Computed values

* lutetium thallium telluride (LuTlTe$_{2}$) (space group I4/mcm): PBEsol volume per atom 32 A^3/atom
* ordered ZnS$_{0.5}$Se$_{0.5}$ (space group P3m1), at 0.5 GPa: PET-OMat-S (machine-learned potential) volume per atom 22 A^3/atom
* GaB2PAs2 (space group P3m1): MACE-MPA-0 (machine-learned potential) Hill shear modulus 50.07 GPa, Hill Young's modulus E$_{H}$ 128.6 GPa, stiffness matrix element C11 167.3 GPa, stiffness matrix element C12 57.12 GPa, stiffness matrix element C13 58.92 GPa, stiffness matrix element C33 212.1 GPa
* ordered In$_{0.75}$Al$_{0.25}$P (space group P$\bar{4}$3m), (001) in-plane biaxial strain of -2.4%: PBE0@PBE calculated direct band gap 2.616 eV [observed: In0.75Al0.25P (alloy, P63mc): band gap 2.05 eV (nanostructure, 300 K, cathodoluminescence)]
* PbSi$_{4}$C$_{7}$ (space group P$\bar{6}$), uniaxially strained by +0.75% along [1$\bar{1}$00]: PBE+D3(BJ) volume per atom 14 A^3/atom
* cubic strontium titanium oxide (space group Pm$\bar{3}$m), (001) in-plane biaxial strain of -2%: LDA volume per atom 11 A^3/atom [observed: unstrained SrTiO3 (Pm-3m): volume 11.91 Å³/atom (diffraction)]
* ordered Ga$_{0.8}$Al$_{0.2}$N (space group I$\bar{4}$): PBEsol volume per atom 11 A^3/atom
* indium gallium antimonide (In$_{2}$GaSb$_{3}$) (space group Imm2): r2SCAN (remark: without LO-TO splitting) highest optical phonon frequency at Γ 205 cm-1